1. InGa$_4$AlP$_6$ (#146), +2% biaxial (0001) strain at constant perpendicular cell length: HSE06@PBE computed bandgap 1.78 eV
2. CoPd (#123): GGA-PBEsol density of states N(E) averaged over approximately E$_F$ ± 0.2 eV 1.206 states/eV per atom, avg. Fermi velocity v$_F$ 3.294 10⁵ m/s, spin polarisation in the vicinity of the Fermi level -75.22 %, largest on-site spin moment 1.894 μB [measured: Co0.5Pd0.5 (alloy, Fm-3m): ordered moment 1.97 μB (for Co, magnetic diffuse neutron scattering)]
3. ZrSi2O6 (C2): HSE06@PBE computed minimum vertical band gap 7.227 eV
4. EuSrSeTe (#160), under uniaxial strain of -1.5% in the [0001] direction: GGA-PBE (remark: doubtful) density of states N(E) averaged over approximately E$_F$ ± 0.2 eV 0.459 states/eV per atom, spin polarisation in the vicinity of the Fermi level 84.94 %
5. Pt2Si3 (P63/mmc), -0.8% biaxial strain in the (0001) plane: MACE-MPA-0 (machine-learned potential) V/N 15.9 Å³/atom
6. WMoS3Te (P3m1), -3% biaxial strain in the (0001) plane: PBE+D3(BJ) computed minimum vertical band gap 0.994 eV
7. NbVAsP (#44): GGA-PBE density ρ 6.619 g/cc, average nearest-neighbor distance 2.500 Å, unit-cell edge length a 3.323 Å, b 3.337 Å, lattice constant c 11.30 Å, average distance from the Nb site to its 6 nearest neighbors 2.567 Å
8. C11b WSi$_2$, uniaxial ε_[100] = -2.25%, ε$_⊥$ = 0: PET-OMAD-S (machine-learned potential) E$_{strained}$ − E$_{unstrained}$ 8.556 meV atom⁻¹, stress along the uniaxial loading direction (positive for tension) -9.282 GPa
9. Sn2P (I41/amd), +2.25% biaxial strain in the (001) plane: GGA-PBEsol V/N 23.4 Å³/atom
10. HfGeO$_4$ (#125): SCAN (remark: doubtful) electron band mass 0.75 m0
11. Hf3Nb3C4 (P3m1), at 16 GPa: r²SCAN relative volume change -7.173 %
12. TaZrC$_2$ (#123): GGA-PBE formation energy -0.79 eV/atom
13. MgCdZn$_2$O$_4$ (#38), under uniaxial strain of -0.75% in the [010] direction: MACE-MPA-0+D3(BJ) (machine-learned potential) E$_{strained}$ − E$_{unstrained}$ 0.181 meV atom⁻¹, stress along the uniaxial loading direction (positive for tension) -0.567 GPa
14. ordered Hg$_{0.2}$Zn$_{0.8}$S (#160), +1.2% [0001]/[11$\bar{2}$0] shear strain: Stillinger-Weber (force field) E$_{strained}$ − E$_{unstrained}$ 0.202 meV atom⁻¹, shearing stress 0.272 GPa
15. MoCrO5S (Pm), -0.5% biaxial strain in the (001) plane: PBE+D3(BJ) V/N 17.0 Å³/atom
16. Mg$_2$GeO$_2$S$_2$ (#8): r²SCAN (remark: doubtful: it includes the strain energy of another functional's geometry) formation energy -1.69 eV/atom
17. Ta3VC4 (C2/m), C2/m order: LDA (VWN) (remark: doubtful: it includes the strain energy of another functional's geometry) energy relative to the P21/m ordering -1.852 meV atom⁻¹
18. ordered Si$_{0.5}$Sn$_{0.5}$ (#187): GGA-PBE (remark: doubtful) G$_H$ 36.02 GPa, E$_{VRH}$ 88.74 GPa, elastic stiffness constant C$_{11}$ 110.8 GPa, elastic stiffness constant C$_{12}$ 32.39 GPa, elastic stiffness constant C$_{13}$ 20.48 GPa, elastic stiffness constant C$_{33}$ 128.4 GPa
19. ordered ZnSe$_{0.5}$Te$_{0.5}$ (#156), +3% (0001) biaxial strain: GGA-PBEsol (remark: without LO-TO splitting) highest phonon wavenumber at q = 0 (without LO–TO splitting) 208 cm⁻¹
20. Sb$_2$GaP$_3$ (#44), fixed In$_2$GaP$_3$ cell: r²SCAN computed bandgap 0.00 eV
21. ordered Sn$_{0.5}$Ge$_{0.5}$O$_2$ (#113): GGA-PBE lowest zone-center optical phonon frequency (negative if imaginary) 122.6 cm⁻¹
22. Ta$_2$O$_5$ (#139): MACE-MPA-0+D3(BJ) (machine-learned potential) V/N 18.8 Å³/atom [measured: Ta2O5 (Pmmm): volume 12.73 Å³/atom (diffraction)]
23. Cs$_2$CuAlI$_6$ (#225): r²SCAN V/N 37.4 Å³/atom
24. ordered CoGe$_{0.25}$Si$_{0.75}$ (#146), +1.5% [0001]/[11$\bar{2}$0] shear strain: GGA-PBEsol average nearest-neighbor distance 2.307 Å, d$_{min}$(Co–first shell) 2.289 Å, longest center-to-vertex distance in the Co coordination polyhedron 2.777 Å